DFT results

Calculations on orthorhombic TaVWMo in #65 with DFT (r2SCAN) yield a density of electronic states g(E) within roughly 0.4 eV on either side of the Fermi level of 0.791 states/eV per atom.
With hybrid DFT (HSE06), we obtain for tetragonal Hf5MoRu4(1 1 0) surface in #123 (9.1 Å film) a calculated bandgap of 0.00 eV.
Calculations on trigonal CdZn2STe2 in #156 with r2SCAN+SOC yield a calculated bandgap of 0.85 eV.
Calculations on rhombohedral Sc5C(11-20) surface in #166 (9.8 Å film) with r2SCAN+D3(BJ) yield a density of electronic states g(E) within roughly 0.2 eV on either side of the Fermi level of 1.228 states/eV per atom.
Calculations on cubic Bi5Se8(0 0 1) surface in #216 (17.9 Å film) with hybrid DFT (HSE06) yield a WF of 5.38 eV.
With DFT (r2SCAN), we obtain for the neutral selenium vacancy (VSe) (next to 4 Pb and 2 Sn) in orthorhombic Pb3SnSSe3 in #38 (32-atom cell, from the pure elements) a formation enthalpy of 2.31 eV.
With hybrid DFT (HSE06), we obtain for the (0001) surface of hexagonal LaH3O3 in P63/m (7.6 Å film) an electron affinity of 1.01 eV.
Calculations on monoclinic Co2Sb2TeS in #4 with DFT (r2SCAN) yield a volume per atom of 19.1 Å³/atom.
Calculations on monoclinic BeAs2(1 0 0) surface in #14 (8.4 Å film) with PBEsol+D3(BJ) yield an electron affinity of 3.68 eV.
Calculations on a tin-for-lutetium substitution (Sn_Lu) in monoclinic LuVO4 in #15 (1 in 4) with TASK yield a calculated max. energy gap near EF of 2.715 eV and a calculated energy gap between occupied and unoccupied states of 0.000 eV. Experimentally, LuVO4 (I41/amd) has an optical gap of 3.76 eV (at an unstated temperature, by optical absorption, on a single crystal).
Calculations on rhombohedral CaRhF6 in #148 with mTASK yield a highest spin magnetic moment among all atomic sites of 0.836 μ_B.
With r2SCAN+SOC, we obtain for tetragonal YbCuAs2(1 0 0) surface in #129 (5.8 Å film) a WF of 4.48 eV.
With DFT (r2SCAN), we obtain for monoclinic In5Sn2(0 0 1) surface in #12 (22.1 Å film) (remark: doubtful) a density of electronic states g(E) within roughly 0.2 eV on either side of the Fermi level of 0.457 states/eV per atom.
With DFT (PBEsol), we obtain for tetragonal Mg2Hg4MnZnTe8 in #121 (remark: doubtful: the gap is so narrow that the bands may be inverted) a CBM effective mass of 0.03 m_e.
With rVV10, we obtain for VNbO4 in P-6m2 a highest spin magnetic moment among all atomic sites of 0.542 μ_B.
Calculations on orthorhombic Co2Cu4AgAl in #25 with DFT (PBEsol) yield a magnetic moment of 0.21 μB per atom.
Calculations on tetragonal CaMg5La4(1 0 1) surface in #123 (15.4 Å film) with DFT (r2SCAN) yield a surface energy γ of 0.87 J m-2.
Calculations on the neutral arsenic vacancy (VAs) (site 1 of 2) in triclinic GaAl2N2As in #1 (24-atom cell, from the pure elements) with PET-OMat-S (machine-learned potential) yield a formation enthalpy of 0.98 eV.
With DFT (r2SCAN), we obtain for monoclinic Sr4Mg3Zn2 in #12 a unit cell dimension a of 17.59 Å, a cell parameter along the b axis of 4.455 Å, a c of 8.049 Å, a ρ of 3.067 g/cm3, an average nearest-neighbour interatomic distance of 3.104 Å and a β (conventional cell) of 107.9 degrees.
Calculations on monoclinic La2Fe2CSi2 in #12 with DFT (PBEsol) yield a Debye characteristic temperature from elastic data of 373.2 K.
With DFT (PBEsol), we obtain for Zr4Cu2Au2AlGa3 in Cmm2 an E_f of -0.48 eV/atom.
With DFT (PBEsol), we obtain for monoclinic RuCuO4(0 0 1) surface in #14 (10.3 Å film) a surface energy γ of 0.90 J m-2.
With DFT (r2SCAN), we obtain for orthorhombic ZrCuGaSe3 in #63 a unit cell dimension a of 3.831 Å, a cell parameter along the b axis of 13.72 Å, a c of 10.09 Å, a ρ of 5.778 g/cm3, an average nearest-neighbour interatomic distance of 2.574 Å and a shortest interatomic distance of 2.398 Å.
With PET-MAD-S 1.6+D3(BJ) (machine-learned potential), we obtain for cubic FrTlCl3(1 1 0) surface in #225 (11.7 Å film) a surface energy γ of 0.23 J m-2.
Calculations on BaAu2Si in I41/amd with SevenNet-0 (machine-learned potential) (remark: without LO-TO splitting) yield a highest Γ-point phonon frequency of 397 1/cm.
With DFT (r2SCAN), we obtain for rhombohedral ScVO3 in #148 a highest spin magnetic moment among all atomic sites of 1.628 μ_B.
With hybrid DFT (HSE06), we obtain for Au substituting for Pt (next to 8 Pt and 4 W) in WPt6Ni in P4/mmm (1 in 24) a density of electronic states g(E) within roughly 0.4 eV on either side of the Fermi level of 0.436 states/eV per atom, a spin polarisation in the vicinity of the Fermi level of -17.82 %, a total spin moment ms of the cell of 5.133 μ_B and a highest spin magnetic moment among all atomic sites of 1.032 μ_B.
Calculations on monoclinic Bi2Te2O7 in #12 with DD-r2SCANH yield a calculated bandgap of 4.27 eV.
Calculations on monoclinic La3Ni4Ga2 in #12 with DFT (PBEsol) yield a unit cell dimension a of 10.09 Å, a cell parameter along the b axis of 4.179 Å, a c of 8.150 Å, a ρ of 7.725 g/cm3, an average nearest-neighbour interatomic distance of 2.572 Å and a β (conventional cell) of 98.44 degrees.
With CHGNet 0.3.0 (machine-learned potential), we obtain for tetragonal CsCo2S2 in #139 a volume per atom of 20.6 Å³/atom.
With hybrid DFT (HSE06), we obtain for Pb5Se2Te3 in I4/mmm an E_f of -0.51 eV/atom.
Calculations on a neutral interstitial hydrogen atom (H_i) in monoclinic CuP2 in #14 (24-atom cell, Cu-rich) with DFT (r2SCAN) (remark: doubtful: it includes the strain energy of another functional's geometry) yield a formation enthalpy of 1.56 eV.